First-principles data

According to SG4, Ba₄ClSbTe₂ (I4/mmm) has a Debye temperature from elastic constants of 174.8 K.

At the HSE06+D3(BJ) level, C₃₄H₄₂N₆NiS₄ (P1̄) (under 2 GPa) shows a calculated energy band gap of 1.2 eV.

According to LDA, Al₄Co₄NiRu (P4/mmm) has a density of states within about 0.2 eV of the Fermi energy of 0.798 states/eV per atom, a spin polarization near EF of -36.76 % and a largest local spin magnetic moment μ_spin of 0.825 Bohr magnetons.

At the HSE06+D3 level, Cl (chlorine) (Cmce) (remark: without LO-TO splitting) shows a highest phonon wavenumber at q = 0 (without LO–TO splitting) of 560 cm⁻¹. As measured, it has a highest zone-centre phonon of 539 cm⁻¹ (Raman spectroscopy).

At the r2SCAN level, AgCr₆Se₈ (R3̄) (at the lattice parameters of Mo₆AgSe₈) shows a mean nearest-neighbour distance of 2.449 Å and an average Cr-site bond length (9 nearest neighbors) of 2.507 Å.

At the PET-MAD-S 1.6 (machine-learned potential) level, KGaS2 (C2) shows an E_form of -1.2 eV/atom.

At the mBEEF level, Al₃Hf₃PdRh₂ (P6̄2m) (remark: doubtful: it includes the strain energy of another functional's geometry) shows an E_form of -0.9 eV/atom.

At the mBEEF level, Lu₂Mg₅Pr (I4/mmm) shows an E_form of -0.1 eV/atom.

At the HSE06 level, InScSe₃ (P2/m) shows an E_form of -1.0 eV/atom.

According to MACE-MPA-0 (machine-learned potential), AlB₄Mn₂W (Pmmm) has a Hill shear modulus of 146.7 GPa, a Young's modulus (Voigt–Reuss–Hill average) of 364.9 GPa, a VRH Poisson's ratio of 0.243, a polycrystalline P-wave velocity of 7.192 km s⁻¹, a vt (polycrystal) of 4.189 km s⁻¹ and a Debye temperature from elastic constants of 664.3 K.

At the r2SCAN+D3(BJ) level, SeO₂ (selenium(IV) oxide) (Pmc2₁) (under biaxial strain of +2% in the (010) plane, other dimensions fixed) shows a calculated minimum vertical band gap of 4.113 eV.

According to PBEsol, NiPd₂Sn (P4/mmm) has a cell parameter a of 3.892 Å, a c of 3.878 Å, a volumetric mass density of 11.03 g/cm3 and a mean nearest-neighbour distance of 2.747 Å.